Task: estimate the HSE03 result for BaSrTiPbO6 (space group Pmm2).
Answer: calculated minimum direct band gap 2.632 eV

Q: What does vdW-DF2 give for LiZn₅O₃F₅ (space group R3m)?
A: The electron effective mass is 0.32 m_e.

Task: estimate the RPBE result for PbHfO₂S (space group Pmm2).
Answer: calculated bandgap energy 1.6 eV

Task: estimate the GGA-PBE result for Zr₂NbV₂Re (space group C2/m).
Answer: ΔHf -0.2 eV atom⁻¹

Task: estimate the r²SCAN+rVV10 result for Sr₂CuTeO₆ (space group Fm3̄m) (remark: doubtful: a missing or small moment may come from starting with too little spin, or none).
Answer: density of states N(E) averaged over approximately EF ± 0.2 eV 0.315 states/eV per atom

Q: What does LAK give for WHfO₄ (space group Cmmm)?
A: The density of states N(E) averaged over approximately EF ± 0.2 eV is 0.732 states/eV per atom.

Q: What does r²SCAN give for Te₂V₂O₉ (space group Fdd2) (remark: doubtful)?
A: The hole eff. mass (directional harmonic avg.) is 2.715 m_e.

Q: What does PET-MAD-S 1.6 (machine-learned potential) give for NaKGeF6 (space group F-43m)?
A: The lowest optical phonon frequency at Γ (imaginary shown as negative) is 46.00 cm-1.

Q: What does GGA-PBE give for Mn₂NF (space group R3̄m) (remark: not the ground state)?
A: The volume per atom is 11 Å^3/atom.

Q: What does Stillinger-Weber (force field) give for CdHgZnTe₃ (space group P3m1)?
A: The volume per atom is 32 Å^3/atom.

Q: What does GGA-PBEsol give for NbTi (space group Pm-3m)?
A: The elastic modulus C44 is 4.69 GPa, the Poisson's ratio from the Hill-averaged bulk and shear moduli is 0.470, the aggregate compressional wave velocity VP is 4.763 km/s, the polycrystalline transverse sound velocity is 1.135 km/s and the ΘD (elastic) is 150.9 K.
As measured, Ti0.5Nb0.5 (alloy, Im-3m) has a Debye temperature of 236 K (calorimetric, read from smoothed curve through measured data, low-temperature specific heat).

Task: estimate the GGA-PBEsol result for Hg₃Zn₃SeTe₅ (space group P3m1) (+1.5% (0001) biaxial strain).
Answer: volume per atom 31 Å^3/atom

Q: What does SevenNet-0+D3(BJ) (machine-learned potential) give for InS (space group P6̄m2) (lattice parameters set to InSe values) (remark: without LO-TO splitting)?
A: The maximum zone-center phonon frequency (no LO-TO splitting) is 279 cm-1.
Experimentally, unstrained InS (Pnnm) has a highest zone-centre phonon of 317.6 cm⁻¹ (single crystal, 300 K, Raman scattering).

Q: What does HSE06@PBE give for TlRbPb2I6 (space group P4/mmm)?
A: The calculated bandgap energy is 1.8 eV.

Task: estimate the GGA-PBEsol result for CoNi3Si8 (space group Pm-3m) (+0.75% biaxial strain in the (001) plane) (remark: doubtful).
Answer: density of states N(E) averaged over approximately EF ± 0.4 eV 0.175 states/eV per atom

Task: estimate the WC result for Al₃As₂Sb (space group P3m1) (+0.5% (0001) biaxial strain).
Answer: electron effective mass 0.19 m_e

Q: What does GGA-PBE give for Hf₈O₁₃ (space group R3̄) (-0.8% (101̄0) biaxial strain)?
A: The lattice constant c is 14.82 Å, the ρ is 9.217 g/cm³, the average nearest-neighbor distance ⟨dNN⟩ is 2.078 Å, the minimum distance from Hf to its nearest neighbors is 1.991 Å, the maximum distance from Hf to its first-shell neighbors is 2.238 Å and the strain component in the direction normal to (101̄0) is 0.807 %.

Task: estimate the r²SCAN result for CsCNS (space group Pnma) (-1% (001) biaxial strain) (remark: doubtful).
Answer: hole eff. mass (directional harmonic avg.) 3.912 m_e

Q: What does optB88-vdW give for LaIr3Ge2 (space group P6/mmm)?
A: The density of states N(E) averaged over approximately EF ± 0.2 eV is 0.362 states/eV per atom.

Task: estimate the GGA-PBEsol result for Cd₂SSe (space group P3m1).
Answer: lowest optical phonon frequency at Γ (imaginary shown as negative) 37.12 cm-1

Q: What does GGA-PBEsol give for CsGeI₂Br (space group Pmmm) (-1.6% (001) biaxial strain)?
A: The maximum distance from I to its first-shell neighbors is 2.992 Å and the strain component in the direction normal to (001) is 1.072 %.

Q: What does GGA-PBEsol give for PtNi3Ge2Si2 (space group Pm)?
A: The ρ is 8.959 g/cm³, the average nearest-neighbor distance ⟨dNN⟩ is 2.336 Å, the length of lattice vector a is 5.315 Å, the unit-cell parameter b is 3.453 Å, the lattice constant c is 5.782 Å and the angle between the a and c axes of the conventional cell is 90.19 deg.

Q: What does PET-OMAD-S (machine-learned potential) give for TaSi₂C₃ (space group P3m1) ([0001] axis strained uniaxially by +3%)?
A: The volume per atom is 12 Å^3/atom.

Task: estimate the LDA result for ScNbO₄ (space group P4̄m2).
Answer: volume per atom 10 Å^3/atom